First-principles data

1. hexagonal TiB₂, -2.25% uniaxial strain along [11-20]: optB86b-vdW volume 8 Å³/atom; vs experimental value: unstrained TiB2 (P6/mmm): volume = 8.59 Å³/atom (diffraction)
2. MgCN₂ [R3̄m, #166], +1% uniaxial strain along [0001]: CHGNet 0.3.0 (machine-learned potential) volume 11 Å³/atom
3. ordered Sn₀.₆Ge₀.₄S₂ [P3̄m1, #164], -1.6% biaxial strain in the (0001) plane: vdW-DF3-opt1 volume 21 Å³/atom
4. Sr3Ca3GeO8 [C2/m], +3% biaxial strain in the (001) plane: r2SCAN+D3(BJ) volume 16 Å³/atom
5. CaRuO₄ [I4₁/a, #88], -0.5% biaxial strain in the (001) plane: MACE-MPA-0 (machine-learned potential) volume 14 Å³/atom
6. ordered LiIn₀.₅Al₀.₅S₂ [I4̄2m, #121]: r2SCAN+D3(BJ)-ATM volume 21 Å³/atom
7. BaGa [R3̄m, #166]: PET-OMat-S (machine-learned potential) volume 40 Å³/atom
8. Ir4Tl4AlB [C2/m]: vdW-DF-cx volume 18 Å³/atom
9. ordered Al₀.₅Ga₀.₅P₀.₂₅As₀.₇₅ [Pmm2, #25]: r2SCAN+SOC volume 22 Å³/atom
10. Na₃Ba₂CaP₂Bi [Amm2, #38]: r2SCAN meta-GGA volume 29 Å³/atom
11. Al₂TaAsO₈ [Cmmm, #65]: DFT (PBEsol) volume 10 Å³/atom
12. ZrRuSn [P-62m]: optB86b-vdW volume 19 Å³/atom
13. Cd₄Hg₂Se₂TeS₃ [C2, #5], at 2 GPa: HSE06 hybrid DFT volume 27 Å³/atom
14. Sc₄CN [P2/m, #10]: DFT (PBEsol) volume 17 Å³/atom
15. TaAu₅ [C2/m, #12]: r2SCAN-L volume 18 Å³/atom
16. SrScRu₂Ge₂ [P4mm, #99]: DFT (PBEsol) volume 21 Å³/atom
17. TiMo₃ [Immm, #71]: DFT (PBEsol) volume 15 Å³/atom
18. CuAu-type InMg: SevenNet-0 (machine-learned potential) volume 24 Å³/atom; vs experimental value: volume = 23.03 Å³/atom (diffraction)
19. Sr3In2O5Se [P4/mmm]: HSE06 hybrid DFT volume 17 Å³/atom
20. HgPbS₂ [P4̄m2, #115], at 1 GPa: r2SCAN meta-GGA volume 30 Å³/atom
21. LaC [I4̄3m, #217]: r2SCAN+D4 volume 29 Å³/atom
22. AgCd₂GaO₄ [Pmn2₁, #31]: r2SCAN+D4 volume 15 Å³/atom
23. Sr₂PdZnN [P4/mmm, #123]: DFT (PBEsol) volume 21 Å³/atom
24. Sn2HfSiO8 [C2/m]: DFT (PBEsol) volume 11 Å³/atom